Calculated properties

compound; symmetry; case; lab value; theory; remark; result
MoWTe4; -; sheet, -1.5% biaxial strain in its plane; -; Stillinger-Weber (force field); -; "energy relative to the unstrained cell 5.613 meV/atom; mean in-plane stress, positive in tension -1.674 N/m"
α-cristobalite SiO2; -; -; highest zone-centre phonon 1196 cm⁻¹ (powder, infrared spectroscopy); DFT (PBEsol); without LO-TO splitting; top optical phonon 1180 cm-1
α-LiAlO2; R-3m; -0.5% uniaxial strain along [0001]; unstrained LiAlO2 (P41212): volume 10.43 Å³/atom (345 K, diffraction); rigid-ion Morse (force field); -; volume 7.9 Å³/atom
InAl5; P2/m; -; -; MACE-MPA-0 (machine-learned potential); -; lowest optical phonon at the zone centre (negative if imaginary) 60.14 cm⁻¹